Computed values

With HSE06, we obtain for half-Heusler TiIrSb (space group F-43m) (at 2 GPa) a computed direct band gap of 2.588 eV. In the lab, TiIrSb (F-43m) at ambient pressure shows a smallest direct gap of 2.4 eV (powder, diffuse reflectance). With TM, we obtain for Zr2TaNb5S12 (space group P1, no. 1) a V/N of 20.8 Å³ per atom. With PBEsol, we obtain for Ge5S3Se2 (space group Immm, no. 71) a wavenumber of the lowest-lying optical phonon at the Brillouin zone centre (negative if imaginary) of -96.37 cm⁻¹. With HISS+SOC, we obtain for CuIn4AlTe8 (space group P-42m, no. 111) a V/N of 33.8 Å³ per atom.